Calculated properties

Within DD-RSH-CAM, Sb replacing In in 3R-silver indium oxide (1 in 7) is found to have a computed largest spacing between adjacent energy levels near the Fermi level of 1.265 eV and a computed highest occupied to lowest unoccupied eigenvalue gap of 1.265 eV. Experiment gives undoped AgInO2 (α, delafossite, R-3m) a band gap of 1.9 eV.

Within DFT-HSE06, zirconium germanate (I4_1/amd, no. 141) is found to have a computed largest spacing between adjacent energy levels near the Fermi level of 6.364 eV and a computed highest occupied to lowest unoccupied eigenvalue gap of 6.364 eV.

Cd replacing Ag in AgCuAsO4 (I-4, no. 82) (1 in 4) was studied in HISS (remark: doubtful: the cell isn't fully relaxed), where its computed largest spacing between adjacent energy levels near the Fermi level equals 2.536 eV, its computed highest occupied to lowest unoccupied eigenvalue gap equals 0.049 eV, its total spin magnetic moment of the cell equals 3 μ_B and its highest spin moment of any atom equals 0.816 μ_B.

Mg2Pb5S5Se2 (Cm) was studied in DFT-HSE06, where its computed largest spacing between adjacent energy levels near the Fermi level equals 0.618 eV and its computed highest occupied to lowest unoccupied eigenvalue gap equals 0.618 eV.

A neutral H interstitial in LiRuF6 (P312) (24-atom cell) was studied in DFT-PBEsol (remark: doubtful), where its computed largest spacing between adjacent energy levels near the Fermi level equals 1.406 eV.

Within DFT-PBEsol, Ga replacing Cu in Na3Cu2SbO6 (C2/m, no. 12) (1 in 6) (remark: not the ground state) is found to have a computed largest spacing between adjacent energy levels near the Fermi level of 0.264 eV and a computed highest occupied to lowest unoccupied eigenvalue gap of 0.000 eV.

Pd replacing vanadium (site 3 of 3) in BaV3O8 (P2_1/m, no. 11) (1 in 12) was studied in DFT-HSE06 (remark: doubtful), where its computed largest spacing between adjacent energy levels near the Fermi level equals 1.441 eV.

A neutral Se-on-S antisite in SnSSe (C2, no. 5) (36-atom cell) was studied in DFT-HSE06, where its computed largest spacing between adjacent energy levels near the Fermi level equals 2.309 eV and its computed highest occupied to lowest unoccupied eigenvalue gap equals 2.309 eV. Experiment gives SnSSe (alloy, P-3m1) a band gap of 1.59 eV (nanostructure, diffuse reflectance).

Zn replacing Hg (next to 4 Te) in Cd2HgSeTe2 (P3m1, no. 156) (25% Zn) was studied in DFT-HSE06, where its computed largest spacing between adjacent energy levels near the Fermi level equals 0.399 eV and its computed highest occupied to lowest unoccupied eigenvalue gap equals 0.399 eV.

Ag replacing Pb (site 2 of 3) in Pb3TiO5 (P2_1, no. 4) (8.33% Ag) was studied in rMS-RPBEl, where its computed largest spacing between adjacent energy levels near the Fermi level equals 2.121 eV and its computed highest occupied to lowest unoccupied eigenvalue gap equals 0.680 eV.

Zn substituting for Cd in wurtzite CdSe (P63mc) (6.25% Zn) was studied in DD-RSH-CAM (remark: doubtful: differences from other cells or methods may come from unequal k-meshes, smearings or other settings), where its computed largest spacing between adjacent energy levels near the Fermi level equals 1.989 eV and its computed highest occupied to lowest unoccupied eigenvalue gap equals 1.989 eV. Experiment gives undoped CdSe (hexagonal, P63mc) a band gap of 1.74 eV.

tetragonal scheelite BiVO4 (I41/a) was studied in DFT-HSE06, where its computed largest spacing between adjacent energy levels near the Fermi level equals 3.300 eV and its computed highest occupied to lowest unoccupied eigenvalue gap equals 3.300 eV.

Within revM06, the neutral F interstitial in Ba3ZrTi2O9 (P-3m1, no. 164) (30-atom cell) is found to have a computed largest spacing between adjacent energy levels near the Fermi level of 2.947 eV, a total spin magnetic moment of the cell of 1 μ_B and a highest spin moment of any atom of 0.230 μ_B.

Within r²SCAN0, Sr3Ga3Ge2NbO14 (P321, no. 150) is found to have a computed largest spacing between adjacent energy levels near the Fermi level of 6.330 eV and a computed highest occupied to lowest unoccupied eigenvalue gap of 6.330 eV.

SnGe3O8 (P2/m) was studied in revPBE0, where its computed largest spacing between adjacent energy levels near the Fermi level equals 4.055 eV and its computed highest occupied to lowest unoccupied eigenvalue gap equals 4.055 eV.

Within DFT-PBEsol, a neutral In vacancy (next to 1 Ga, 1 S and 4 Te) in In3GaTeS3 (Pm) (32-atom cell) is found to have a computed largest spacing between adjacent energy levels near the Fermi level of 0.661 eV and a computed highest occupied to lowest unoccupied eigenvalue gap of 0.000 eV.

Within DFT-r2SCAN, Br replacing O (4-fold site) in γ-Ba4Ta2O9 (P6_3/m, no. 176) (1 in 18) is found to have a computed largest spacing between adjacent energy levels near the Fermi level of 3.005 eV and a computed highest occupied to lowest unoccupied eigenvalue gap of 1.085 eV.

beta-NaFeO2-type magnesium silicon nitride was studied in GW (G₀W₀@r²SCAN), where its computed largest spacing between adjacent energy levels near the Fermi level equals 5.985 eV and its computed highest occupied to lowest unoccupied eigenvalue gap equals 5.985 eV. Measurements on it find a band gap of 5.6 eV (wurtzite-type superstructure, orthorhombic, powder, X-ray absorption and emission spectroscopy).

Pb replacing Ge (site 2 of 3) in SnGe6Si (I-4, no. 82) (1 in 24) was studied in PBEsol0+SOC, where its computed largest spacing between adjacent energy levels near the Fermi level equals 1.003 eV and its computed highest occupied to lowest unoccupied eigenvalue gap equals 1.003 eV.

As replacing S in SrCuSF (P4/nmm, no. 129) (1 in 8) was studied in HLE16, where its computed largest spacing between adjacent energy levels near the Fermi level equals 2.760 eV and its computed highest occupied to lowest unoccupied eigenvalue gap equals 0.000 eV. Measurements on undoped SrCuSF (P4/nmm) find a band gap of 3.1 eV.

Within DFT-r2SCAN, neutral interstitial Ca in CaRuO4 (I4_1/amd, no. 141) (48-atom cell) (remark: doubtful) is found to have a computed largest spacing between adjacent energy levels near the Fermi level of 0.405 eV.

In replacing Ge in strontium orthogermanate (Fddd, no. 70) (1 in 4) was studied in DFT-HSE06, where its computed largest spacing between adjacent energy levels near the Fermi level equals 3.817 eV, its computed highest occupied to lowest unoccupied eigenvalue gap equals 0.879 eV, its total spin magnetic moment of the cell equals 1 μ_B and its highest spin moment of any atom equals 0.234 μ_B.

K2HfH6 (P-62m, no. 189) was studied in DFT-PBEsol, where its computed largest spacing between adjacent energy levels near the Fermi level equals 3.692 eV and its computed highest occupied to lowest unoccupied eigenvalue gap equals 3.692 eV.

Within HISS, W replacing Si (site 1 of 2) in 4H-silicon carbide (P6_3mc, no. 186) (1 in 16) is found to have a computed largest spacing between adjacent energy levels near the Fermi level of 1.310 eV, a computed highest occupied to lowest unoccupied eigenvalue gap of 1.305 eV, a total spin magnetic moment of the cell of 2 μ_B and a highest spin moment of any atom of 0.983 μ_B. Experiment gives undoped SiC (4H, P63mc) a band gap of 3.26 eV (indirect).

scheelite-type rubidium perrhenate was studied in optB86b-vdW, where its computed largest spacing between adjacent energy levels near the Fermi level equals 4.310 eV and its computed highest occupied to lowest unoccupied eigenvalue gap equals 4.310 eV.

Within DSH, dimagnesium carbide (Fm-3m, no. 225) is found to have a computed largest spacing between adjacent energy levels near the Fermi level of 1.581 eV and a computed highest occupied to lowest unoccupied eigenvalue gap of 1.581 eV.

Within r²SCAN+D3(BJ)-ATM, AsSBr (P2_1/m, no. 11) is found to have a computed largest spacing between adjacent energy levels near the Fermi level of 1.444 eV and a computed highest occupied to lowest unoccupied eigenvalue gap of 1.444 eV. Measurements on AsSBr (phase not stated) find an optical gap of 2.67 eV (absorption edge).

Within DD-RSH-CAM+SOC, P replacing N (next to 3 In, 1 Sc and 2 Y) in YScInN3 (P2/m, no. 10) (1 in 12) is found to have a computed largest spacing between adjacent energy levels near the Fermi level of 2.022 eV and a computed highest occupied to lowest unoccupied eigenvalue gap of 2.022 eV.

B2 rubidium hydride was studied in DFT (LDA), where its computed largest spacing between adjacent energy levels near the Fermi level equals 1.927 eV and its computed highest occupied to lowest unoccupied eigenvalue gap equals 1.927 eV. As measured, RbH (Fm-3m) has an optical gap of 4.91 eV (at an unstated temperature, by optical transmission).

Al replacing Sn (5-fold site) in PbSnSSe (Cm, no. 8) (1 in 6) was studied in DFT (LDA), where its computed largest spacing between adjacent energy levels near the Fermi level equals 0.585 eV and its computed highest occupied to lowest unoccupied eigenvalue gap equals 0.000 eV.

HgGaSbTe (R3m) was studied in HISS, where its computed largest spacing between adjacent energy levels near the Fermi level equals 0.662 eV and its computed highest occupied to lowest unoccupied eigenvalue gap equals 0.662 eV.

inverse spinel nickel ferrite (Imma, no. 74) was studied in HSE12s, where its computed largest spacing between adjacent energy levels near the Fermi level equals 3.257 eV, its computed highest occupied to lowest unoccupied eigenvalue gap equals 3.257 eV and its highest spin moment of any atom equals 4.313 μ_B. As measured, NiFe2O4 (Fd-3m) has an ordered moment of 4.73 μB (for Fe, octahedral site, neutron diffraction).